At the DFT-PBEsol level, tetragonal SnMnCa (space group P4/nmm) shows a volume of 23.5 Å³/atom. When it is measured, the volume is 25.13 Å³/atom (diffraction). At the DFT-PBEsol level, CrIr5 (space group Cmmm) (remark: without LO-TO splitting) shows a highest zone-center phonon frequency of 252 cm-1. According to DFT-r2SCAN, Cu2InGaS4 (space group I-4) (+0.75% uniaxial strain along [110]) has an energy relative to the unstrained cell of 0.308 meV/atom and a uniaxial stress, positive in tension of 0.658 GPa. At the DFT-r2SCAN level, hexagonal AuMo4C2As (space group P-6m2) shows a density of 10.29 g/cm³, a mean distance to the nearest neighbour of 2.274 Å, a lattice constant a of 3.173 Å, a lattice constant c of 12.58 Å and a mean distance from the Mo site to its 3 nearest neighbours of 2.127 Å.